{"compound": "manganese telluride", "space_group": "P6_3/mmc", "system": "shear strain of +2.25% between the [11-20] and [0001] directions", "method": "PBEsol", "⟨dNN⟩ [angstrom]": 2.757, "shortest bond length from Mn to its first coordination sphere [angstrom]": 2.757, "first-shell Mn bond distance (max.) [angstrom]": 3.120}
{"compound": "Rh2Sb", "space_group": "Fm-3m", "method": "PBEsol", "elastic stiffness c44 [GPa]": 50.75, "Poisson's ratio (Voigt–Reuss–Hill average)": 0.360, "longitudinal sound speed in the polycrystalline material [km/s]": 4.982, "isotropic aggregate VS [km/s]": 2.332, "θD^el [K]": 299.5}
{"compound": "MoCoNi", "space_group": "P3m1", "method": "r2SCAN", "density of states within about 0.2 eV of the Fermi energy [states/eV per atom]": 1.245, "⟨vF⟩ [10⁵ m/s]": 3.192, "spin polarization P close to the Fermi level [%]": -30.87, "maximum atom-resolved spin moment [μB]": 1.744}
{"compound": "YSc", "space_group": "P-6m2", "system": "under uniaxial strain of -0.75% in the [0001] direction", "method": "PET-MAD-S 1.6 (machine-learned potential)", "volume per atom [Å^3/atom]": 29.2}
{"compound": "rubidium graphite", "space_group": "P6/mmm", "system": "under biaxial strain of -1% in the (0001) plane", "method": "PBE+D3", "calculated Eg [eV]": 0.00, "measured": "unstrained RbC8 (Fddd): band gap 0 eV (a metal, no gap)"}
{"compound": "GeTaVS6", "system": "2D form", "method": "PBEsol", "valence band maximum below the vacuum level [eV]": 5.59}
{"compound": "GaY2N3", "space_group": "P3m1", "method": "PBE", "direction-averaged hole mass mh (harmonic mean) [m₀]": 2.345, "arithmetic mean of the Voigt and Reuss shear moduli [GPa]": 34.55, "Young's modulus (Voigt–Reuss–Hill average) [GPa]": 94.20, "elastic stiffness c11 [GPa]": 163.8, "elastic stiffness c12 [GPa]": 96.70}
{"compound": "Si7Ge", "space_group": "P-43m", "method": "PBEsol", "arithmetic mean of the Voigt and Reuss shear moduli [GPa]": 60.26, "Young's modulus (Voigt–Reuss–Hill average) [GPa]": 148.0, "elastic stiffness c11 [GPa]": 151.4, "elastic stiffness c12 [GPa]": 60.19, "elastic stiffness c44 [GPa]": 72.64}
{"compound": "In3GaP4", "space_group": "R3m", "system": "under biaxial strain of -1.6% in the (0001) plane", "method": "PBEsol+D3(BJ)", "direction-averaged hole mass mh (harmonic mean) [m₀]": 0.175, "strain energy Es [meV/atom]": 5.715, "average in-plane stress (tensile positive) [GPa]": -2.460}
{"compound": "CdHgPb3Se5", "space_group": "Imm2", "method": "r2SCAN", "remark": "doubtful", "effective mass of electrons [m₀]": 0.52}
{"compound": "Au7Cu3", "space_group": "C2", "system": "under biaxial strain of -3% in the (100) plane", "method": "WC", "remark": "doubtful: the k-mesh, or the interpolation on it, may be too coarse", "density of states within about 0.2 eV of the Fermi energy [states/eV per atom]": 0.290}
{"compound": "LiH2N", "space_group": "P42/ncm", "method": "PBE+D3(BJ)", "remark": "without LO-TO splitting", "highest-frequency Γ mode without LO–TO splitting [cm^-1]": 3317, "measured": "LiH2N (tetragonal lithium amide, I-4): highest zone-centre phonon 3324 cm⁻¹ (powder, Raman microscopy)"}
{"compound": "yttrium oxyselenide", "space_group": "P-3m1", "system": "under uniaxial strain of +2% in the [0001] direction", "method": "PBE", "remark": "without LO-TO splitting", "highest-frequency Γ mode without LO–TO splitting [cm^-1]": 437}
{"compound": "ScGaO3", "space_group": "R-3", "method": "PBE", "volume per atom [Å^3/atom]": 11.0}
{"compound": "CoPdSi2", "space_group": "P2_1", "system": "under uniaxial strain of -3% in the [010] direction", "method": "PBEsol", "density of states within about 0.2 eV of the Fermi energy [states/eV per atom]": 0.407, "strain energy Es [meV/atom]": 6.175, "uniaxial stress (+ tensile, − compressive) [GPa]": -5.616}
{"compound": "cesium strontium bromide", "space_group": "P1", "system": "under 4 GPa pressure", "method": "PBE", "remark": "doubtful", "direction-averaged hole mass mh (harmonic mean) [m₀]": 1.405}